SnSi2Ge3 (11-20) surface (P3m1), slab thickness 6.2 Å, H-passivated by r2SCAN → ionisation energy 4.9 eV
PtTe (R-3m), palladium substitutional on platinum, site fraction 1/14 by LDA → average DOS within approximately ±0.4 eV of the Fermi level 0.461 states/eV per atom
orthorhombic LaScO3 (001) surface, t_film = 11.3 Å by PET-OMat-S+D3(BJ) (machine-learned potential) → surface energy per unit area 1.4 J/m2
α-Ga2O3 (R-3c), (0001) surface, 4.5 Å film by PBE → ionisation energy 6.2 eV
SrBiSbO6 (11-20) surface (P312), t_film = 10.9 Å by PBEsol → conduction band minimum below the vacuum level 5.9 eV
SnGeSi4 (P3m1), (11-20) surface, 6.1 Å film, hydrogen-capped by SCAN → calculated bandgap 1.7 eV
NiAs-type SnCu (10-10) surface (P63/mmc), t_film = 10.7 Å by PBEsol → WF 4.4 eV
VNi2, (001) surface slab, thickness ≈ 8 Å by LDA (VWN)+SOC → average DOS within approximately ±0.2 eV of the Fermi level 1.401 states/eV per atom
Mo2Te3S (Cm), sheet, 2 layers by rev-vdW-DF2 (remark: doubtful) → conduction band minimum below the vacuum level 4.7 eV
BGaAlP3 (010) surface (Imm2), t_film = 3.6 Å by revPBE+D3(BJ) → conduction band minimum below the vacuum level 3.9 eV
CuIrO3 (R-3c) by PBE → average DOS within approximately ±0.4 eV of the Fermi level 0.767 states/eV per atom
GaP (110) surface, t_film = 3.8 Å by HSE06@PBE → ionisation energy 6.0 eV; vs measured: ionisation energy 6.01 eV ((110) face)